Simulation summary

| Compound | Space group | System | expt. | Theory | Remark | Result |
|---|---|---|---|---|---|---|
| tetragonal ZrTiFe₂Ir₂In₂ | P4̄m2 | - | - | hybrid DFT (HSE06) | - | calculated bandgap 1.07 eV |
| rhombohedral Pb₅Mg₂Se₂Te₅ | R3m | - | - | DFT-PBEsol | - | calculated direct band gap 0.479 eV |
| B2 SrO | - | at a pressure of 20 GPa | SrO (Fm-3m) at ambient pressure: electron mass = 0.77 m_e (polaron, Hall mobility) | DFT-PBEsol | - | electron effective mass m* 0.44 mₑ |
| tetragonal magnesium manganese selenide (MgMnSe₂) | P4̄m2 | under biaxial strain of +2% in the (001) plane, other dimensions fixed | - | AM05 | - | net magnetization 1.25 Bohr magnetons per atom |
| COTe | R3m | - | - | PET-OMat-S+D3(BJ) (machine-learned potential) | - | volume 26.5 Å³ per atom |
| orthorhombic CH₄N₂Se | Pmc2₁ | fixed CH₄N₂S cell | - | HSE06+D3 | doubtful: a control may not isolate what it is meant to, or may not be quite as described | calculated bandgap 3.98 eV |
| AuCl3 | P21/c | - | volume = 26.81 Å³/atom (diffraction) | PET-MAD-S 1.6+D3(BJ) (machine-learned potential) | - | volume 25.6 Å³ per atom |
| trigonal lead manganese sulfide (PbMn₂S₆) | P3̄1m | - | - | SevenNet-l3i5 (machine-learned potential) | not the ground state; doubtful: it relaxed to a cell whose proportions differ from the given one's by over 8% | bulk modulus 47 GPa |
| rhombohedral Pb₄SnSe₂Te₃ | R3m | - | - | GFN1-xTB (tight binding) | - | polycrystalline shear modulus in the Voigt-Reuss-Hill approximation 50.71 GPa; VRH Young's modulus 129.8 GPa; elastic tensor component C11 167.4 GPa; elastic tensor component C12 40.41 GPa; elastic tensor component C13 86.97 GPa; elastic tensor component C33 123.1 GPa |
| trigonal titanium cobalt arsenide (TiCo₂As₂) | P3̄m1 | uniaxial strain ∥ [11̄00]: +1.5% | - | DFT (r2SCAN) | - | a-axis length 3.814 Å; lattice parameter c 5.844 Å; theoretical density 7.197 g cm⁻³; average nearest-neighbor distance 2.339 Å; d_min(Ti–first shell) 2.636 Å; longest Ti bond length in the first coordination shell 2.659 Å |
| orthorhombic YAlGeO₅ | Pbam | +2.25% shear, axes [100] and [001] | - | DFT (r2SCAN) | - | strain-induced change in total energy 1.908 meV atom⁻¹; shearing stress 2.550 GPa |
| delafossite CuGaO₂ | - | uniaxial strain ∥ [112̄0]: +0.75% | - | hybrid DFT (HSE06) | - | mean lateral strain ε_lat -0.165 % |
| MgNiO2 | Pmmm | - | - | hybrid DFT (HSE06) | - | calculated bandgap 4.74 eV |
| cubic calcium manganese fluoride (CaMnF₆) | Fm3̄m | - | - | hybrid DFT (HSE06) | doubtful: it includes the strain energy of another functional's geometry | formation energy per atom -3.08 eV/atom |
| trigonal titanium molybdenum selenide (TiMo₂Se₆) | P3m1 | +3.6% shear, axes [11̄00] and [112̄0] | - | rev-vdW-DF2 | doubtful: the average over energy may be far from the value at the Fermi level itself, and can even change the other way | DOS near E_F (about ±0.2 eV) 0.192 states/eV per atom |
| orthorhombic ZrGa intermetallic | Cmcm | - | - | hybrid DFT (HSE06) | - | DOS near E_F (about ±0.2 eV) 0.445 states/eV per atom; mean Fermi velocity ⟨v_F⟩ 5.446 10⁵ m/s |
| monoclinic lithium indium manganese selenide (Li₂InMnSe₄) | P2/m | - | - | DFT-PBEsol | - | formation energy per atom -0.73 eV/atom |
| SrTaNO2 | Ima2 | -3% biaxial strain in the (001) plane | unstrained SrTaNO2 (alloy, I4/mcm): band gap = 2.11 eV | vdW-DF2 | - | calculated direct band gap 1.000 eV |
| orthorhombic Mg₂Cd₃S₄Se | Imm2 | - | - | hybrid DFT (HSE06) | - | calculated bandgap 2.64 eV |
| Be2Ag4SiGeSe8 | Amm2 | - | - | MS1 | - | calculated bandgap 0.35 eV |
| rhombohedral Ta₆Pt₇ intermetallic | R3̄m | - | - | PET-OMat-S (machine-learned potential) | - | elastic tensor component C44 14.28 GPa; polycrystalline Poisson's ratio ν (Hill average) 0.392 |
| tetragonal CuFeBi intermetallic | P4/nmm | uniaxial strain ∥ [001]: +0.8% | - | vdW-DF-C09 | - | net magnetization 0.81 Bohr magnetons per atom |
| alpha-cristobalite GeO2 | P41212 | - | - | DFT-PBEsol | - | orientationally averaged effective hole mass (harmonic average) 2.930 mₑ |
| orthorhombic ordered W₀.₆Mo₀.₄ | Fmmm | uniaxial strain ∥ [001]: +1.5% | - | DFT (r2SCAN) | - | longest W bond length in the first coordination shell 2.763 Å; mean lateral strain ε_lat -0.443 % |
| TiMo2TaTe8 | Pmm2 | - | - | vdW-DF2 | doubtful: it includes the strain energy of another functional's geometry | formation energy per atom -0.08 eV/atom |
| orthorhombic indium gallium aluminum nitride (In₂GaAlN₄) | Imm2 | (001)-plane biaxial strain: +2% | - | DFT (r2SCAN) | - | electron effective mass m* 0.15 mₑ |
| monoclinic cobalt iridium germanide (CoIr₂Ge₄) | C2/m | - | - | SevenNet-l3i5 (machine-learned potential) | - | formation energy per atom -0.27 eV/atom |
| cubic vanadium gallium fluoride (VGaF₃) | Pm3̄m | (001)-plane biaxial strain: +2% | - | DFT-PBEsol | - | largest local magnetic moment (spin contribution) 2.235 Bohr magnetons; strain-induced change in total energy 6.030 meV atom⁻¹; average in-plane normal stress (+ tensile, − compressive) 3.431 GPa |
| trigonal tungsten titanium oxide (WTi₂O₆) | P3̄1m | - | - | SCAN | - | formation energy per atom -2.84 eV/atom |
| rhombohedral Li₂TlAsI₆ | R3̄ | - | - | hybrid DFT (HSE06) | - | calculated bandgap 2.63 eV |
| Mg4S2SeTe | P-4m2 | - | - | DFT-PBEsol | - | elastic tensor component C13 43.47 GPa; elastic tensor component C33 55.41 GPa; elastic tensor component C44 20.94 GPa; polycrystalline Poisson's ratio ν (Hill average) 0.362; aggregate compressional wave velocity V_P 4.825 km/s; speed of sound (shear waves, polycrystal) 2.243 km/s |
| L10 FePt | - | - | volume = 13.80 Å³/atom (diffraction) | MEAM (force field) | - | volume 13.3 Å³ per atom |